Q: What does HSE12s give for neutral interstitial C in Ti5NbCN5 (space group No. 156) (48-atom cell)?
A: The N(E) within ~0.4 eV of E_F is 0.302 states/eV per atom.

Q: What does hybrid DFT (HSE06) give for Rb5TlCl2Br4 (space group Cm)?
A: The E_form is -1.82 eV per atom.

Q: What does DFT (r2SCAN) give for Sb replacing Se in MgAl2Se4 (space group No. 82) (1 in 20)?
A: The ΔE_sub is 2.72 eV.

Q: What does DFT (PBEsol) give for Y4AgZn (space group No. 123)?
A: The C33 is 81.18 GPa, the C44 is 39.33 GPa, the Poisson's ratio (Hill) is 0.276, the aggregate compressional wave velocity V_P is 4.040 km/s, the polycrystalline transverse sound velocity is 2.248 km/s and the Debye temperature derived from elastic moduli is 253.1 K.

Q: What does WC give for the (001) RuPt2 surface (space group No. 139) (11.7 Å film)?
A: The N(E) within ~0.2 eV of E_F is 1.300 states/eV per atom.

Task: estimate the DFT (PBEsol) result for a neutral Li interstitial in SrHfP2 (space group R3m) (28-atom cell, from the pure elements).
Answer: formation energy -0.52 eV

Task: estimate the GAM result for a neutral Al-on-Ga antisite in a sheet of GaAlSe3 (30-atom cell) (remark: doubtful).
Answer: ionization energy 6.13 eV

Task: estimate the hybrid DFT (HSE06) result for a (100)-cut slab of YRh2Ga2 (about 8 Å thick (on the ordered crystal's own axes), with Ge for the outermost Ga).
Answer: computed bandgap energy 0.00 eV

Q: What does hybrid DFT (HSE06) give for YAg8 (space group No. 139)?
A: The computed bandgap energy is 0.00 eV.

Q: What does OFR2 give for Cu2Al3 (space group Fmmm)?
A: The cell volume per atom is 13.7 Å³/atom.

Task: estimate the PBEsol+DMFT result for Zn replacing Co (next to 4 Co and 8 Ni) in Co3Ni4 (space group No. 139) (6.67% Zn).
Answer: maximum PM-phase persistent d-shell moment 1.062 μB and largest instantaneous d-electron local moment 1.673 μB

Task: estimate the DFT (PBEsol) result for Fe replacing Pt in MgPt2In (space group No. 123) (1 in 16).
Answer: ΔE_sub 1.83 eV

Q: What does PET-OMat-S (machine-learned potential) give for Mn replacing Al (site 2 of 2) in rhombohedral aluminium carbide (space group No. 166) (1 in 16)?
A: The ΔE_sub is 1.58 eV.

Task: estimate the DFT (LDA) result for a neutral Mo-on-Mn antisite defect in MoMnGaN (space group No. 164) (32-atom cell).
Answer: N(E) within ~0.4 eV of E_F 0.640 states/eV per atom, spin polarisation near the Fermi level -24.16 %, total spin magnetic moment of the cell 13.73 μB and maximum atom-resolved spin moment 2.300 μB

Task: estimate the DFT (PBEsol) result for the (11-20) Ga4BP4Sb surface (space group No. 160) (3.8 Å film).
Answer: E_surf 0.42 J/m^2

Q: What does AM05 give for a neutral Ni-on-Rh antisite (site 2 of 3) in Rh3NiAl6 (space group P3m1) (30-atom cell, from the pure elements) (remark: doubtful: it includes the strain energy of another functional's geometry)?
A: The formation energy is 0.50 eV.

Task: estimate the DFT (r2SCAN) result for the (110) SrCa2Au3 surface (space group No. 123) (12.9 Å film).
Answer: average nearest-neighbour interatomic distance 3.050 Å, height difference between the highest and lowest nuclei in the film 10.84 Å and smallest interatomic separation 2.978 Å

Q: What does DFT (r2SCAN) give for RhSb2 (space group P21/c)?
A: The a-axis length is 6.657 Å, the lattice constant b is 6.605 Å, the unit cell dimension c is 6.735 Å, the density ρ is 8.659 g/cm3, the average nearest-neighbour interatomic distance is 2.627 Å and the conventional unit-cell parameter β is 116.2 degrees.
In experiments on RhSb2 (P21/c), a = 6.616, b = 6.56, c = 6.686 Å (powder, on the paper's own axes) and the density is 9 g/cm³ (X-ray density).

Task: estimate the hybrid DFT (HSE06) result for the (110) rubidium iodate surface (space group No. 31) (10.9 Å film).
Answer: CBM depth below vacuum 1.85 eV

Task: estimate the rVV10 result for a two-dimensional crystal of NbMoS3Se (space group No. 6) (2 layers).
Answer: cleaving energy 0.52 J/m^2

Task: estimate the DD-r2SCANH result for P replacing S in Rb2AgTaS4 (space group No. 2) (1 in 16).
Answer: computed occupied-unoccupied gap 2.544 eV, total spin magnetic moment of the cell 1 μB and maximum atom-resolved spin moment 0.320 μB

Q: What does DFT (LDA) give for SnWMoS6 (space group No. 8) (remark: doubtful: it includes the strain energy of another functional's geometry)?
A: The E_form is -0.66 eV per atom.

Q: What does optB86b-vdW give for Ge replacing Sb (site 4 of 6) in a sheet of Sb2SSeTe (1 in 18) (remark: doubtful: it includes the strain energy of another functional's geometry)?
A: The ΔE_sub is 0.74 eV.

Q: What does hybrid DFT (HSE06) give for a neutral Ta vacancy (site 2 of 2) in Ta2MoAlN2 (space group P4/nmm) (48-atom cell)?
A: The N(E) within ~0.4 eV of E_F is 0.184 states/eV per atom.

Q: What does HSE06@PBE give for InGaSSe (space group No. 8)?
A: The computed smallest valence-to-conduction band gap at the same k-point is 2.268 eV.

Q: What does DFT (PBEsol) give for the (100) AuAg4In surface (space group No. 12) (4.3 Å film) (remark: doubtful: the k-mesh, or the interpolation on it, may be too coarse)?
A: The work function Φ is 4.24 eV.

Q: What does SevenNet-0 (machine-learned potential) give for La2AgAs2S (space group C2/m)?
A: The bulk modulus B is 58 GPa.

Q: What does DFT (LDA) give for a neutral missing Cl atom (3-fold site) in NaAgCl6 (space group No. 2) (32-atom cell)?
A: The total spin magnetic moment of the cell is 1 μB and the maximum atom-resolved spin moment is 0.292 μB.

Q: What does DFT (PBEsol) give for a neutral Ge vacancy in La3CoGa3Ge2 (space group P31m) (27-atom cell)?
A: The N(E) within ~0.4 eV of E_F is 0.578 states/eV per atom, the total spin magnetic moment of the cell is 0.000 μB and the maximum atom-resolved spin moment is 0.000 μB.

Task: estimate the PET-OMat-S (machine-learned potential) result for Fe3InPb2 (space group No. 65).
Answer: cell volume per atom 19.6 Å³/atom

Q: What does r2SCAN+SOC give for the (11-20) HgZn2S3 surface (space group No. 156) (3.9 Å film) (remark: doubtful: it includes the strain energy of another functional's geometry)?
A: The E_surf is 0.31 J/m^2.

Task: estimate the N12 result for Pt replacing Co in CoNi3Ge2Si2 (space group No. 38) (1 in 4).
Answer: ΔE_sub 0.14 eV